Simulation summary

Within DFT (r2SCAN), ScNi4 intermetallic in C2/m is found to have a volume per atom of 12.5 Å³ per atom.
Br3CaClCs2 in Immm was studied in r2SCAN+rVV10, where its volume per atom equals 38.5 Å³ per atom.
Within DFT (r2SCAN), Al4Ba2Ge3Si in P-4m2 is found to have a volume per atom of 22.8 Å³ per atom.
Within r2SCAN+rVV10, Cs2Ge3I8 in C2/m is found to have a volume per atom of 44.9 Å³ per atom.
Y5Sc4In4 intermetallic in I4/m was studied in DFT (r2SCAN), where its volume per atom equals 27.4 Å³ per atom.
Within DFT (r2SCAN), BNi8P2 in C2/m is found to have a volume per atom of 10.1 Å³ per atom.
KRhTeO6 in P312 was studied in DFT (r2SCAN), where its volume per atom equals 15.5 Å³ per atom.
Within r2SCAN+rVV10, KTlCeBr6 (potassium thallium cerium bromide) in P42nm is found to have a volume per atom of 40.1 Å³ per atom.
MnFe3Al4 intermetallic in P4/mmm was studied in DFT (r2SCAN), where its volume per atom equals 13.0 Å³ per atom.
ScFe4As12 (scandium iron arsenide) in Im-3 was studied in DFT (r2SCAN), where its volume per atom equals 16.6 Å³ per atom.
Cu2CdMnS4 (copper cadmium manganese sulfide) in I-42m was studied in DFT (r2SCAN), where its volume per atom equals 19.8 Å³ per atom.
Within DFT (r2SCAN), Rh3Pt7 intermetallic in C2/m is found to have a volume per atom of 14.9 Å³ per atom.
Tl4CeU3S12 (thallium cerium uranium sulfide) in Im-3m was studied in r2SCAN+rVV10, where its volume per atom equals 27.8 Å³ per atom.
Within r2SCAN+U, MnTiO3 (manganese titanium oxide) in Cmcm is found to have a volume per atom of 15.3 Å³ per atom. In the lab, MnTiO3 (R-3) shows a volume of 10.89 Å³/atom (diffraction).
V2OF8 in P2/c was studied in r2SCAN+rVV10, where its volume per atom equals 12.8 Å³ per atom.
Within r2SCAN+rVV10, BaEuF2I2 in P4mm is found to have a volume per atom of 26.8 Å³ per atom.